DFT results

compound	symmetry	case	theory	remark	formation energy [eV/atom]	measured
MoTaS2Se2	P3m1, No. 156	-	MACE-MPA-0 (machine-learned potential)	doubtful: it includes the strain energy of another functional's geometry	-0.8	-
Sn2Ba3Te7	I4/mmm, No. 139	-	DFT (LDA)	doubtful: it includes the strain energy of another functional's geometry	-0.9	-
GeSi3C3Sn	Cm, No. 8	-	DFT (LDA)	doubtful: it includes the strain energy of another functional's geometry	0.3	-
InAlN2	I-42d	-	LAK	doubtful: it includes the strain energy of another functional's geometry	-0.9	-
HfTaS2Se2	P3m1, No. 156	-	PET-OMat-S (machine-learned potential)	doubtful: it includes the strain energy of another functional's geometry	-1.1	-
Al2GaNi2	P3m1, No. 156	-	DFT-PBEsol	-	-0.6	-
NiPt2IrSi4	Pm, No. 6	-	DFT-PBE	-	-0.6	-
SnAl2CdO6	P-3m1, No. 164	-	DFT (LDA)	doubtful: it includes the strain energy of another functional's geometry	-2.3	-
InB2Sb3	P-6m2	-	optB86b-vdW	doubtful: it includes the strain energy of another functional's geometry	0.6	-
B2 GaRu	Pm-3m, No. 221	-	DFT-PBEsol	-	-0.3	formation enthalpy = -70.8 kJ/mol (powder, high-temperature direct synthesis calorimetry)
Cd3SeTe2	Cm, No. 8	ordering with Cm symmetry, 44% of pairs unlike	PBE+D3	-	-0.5	-
PbTiCa2O6	Fm-3m, No. 225	-	LAK	-	-2.5	-
PtLaSb	P-6m2, No. 187	-	PET-MAD-S 1.6 (machine-learned potential)	-	-1.3	-
Cd2MnZnTe4	Cm	-	SevenNet-0+D3(BJ) (machine-learned potential)	-	-0.3	-
In3P2As	Imm2, No. 44	-	PET-OMat-S+D3(BJ) (machine-learned potential)	-	-0.2	-
Hf2CS MAX phase	P63/mmc	-	PET-OMAD-S (machine-learned potential)	-	-1.4	-
SnRb2As2	Ibam, No. 72	-	DFT-PBEsol	-	-0.4	-
Hg2SbBr	R3m, No. 160	-	PBE+D3(BJ)	-	-0.1	-
ReSSe	P63mc, No. 186	-	PBE+D3(BJ)	-	-0.3	-
Ga2Ta3	P4/mbm, No. 127	-	DFT-PBEsol	-	-0.3	-
ordered CdS0.4Se0.4Te0.2	I-4m2, No. 119	-	PET-OMAD-S+D3(BJ) (machine-learned potential)	-	-0.5	-
VHf2Se6	P-3m1, No. 164	-	MS2	doubtful: it includes the strain energy of another functional's geometry	-1.1	-
Hf4Se5Te3	Cm	Cm order with 54% unlike pairs	PBE+D3(BJ)	-	-1.1	-
In5AgTe3	P-62m	-	DFT-r2SCAN	-	0.0	-
FeNiNaAs2	I-4m2, No. 119	-	DFT-PBEsol	doubtful: it includes the strain energy of another functional's geometry	-0.3	-
Hf2ZrSiO8	Cmmm	-	DFT-PBEsol	-	-3.3	-
WFe6Ca4O16	Fmm2, No. 42	-	PBE+U	-	-2.2	-
ordered W0.5Mo0.5NBr	P-6m2, No. 187	-	vdW-DF-cx	-	-0.1	-
TiHf2C3	P-3m1, No. 164	-	DFT (LDA)	-	-0.9	-
In8CdAu	C222, No. 21	-	DFT-r2SCAN	doubtful: it includes the strain energy of another functional's geometry	-0.1	-
Ba3HfZrSnO9	Amm2	-	SevenNet-l3i5 (machine-learned potential)	-	-2.9	-
ordered Sn0.5Ge0.5Se	Pmc21, No. 26	-	DFT-r2SCAN	doubtful: it includes the strain energy of another functional's geometry	-0.3	-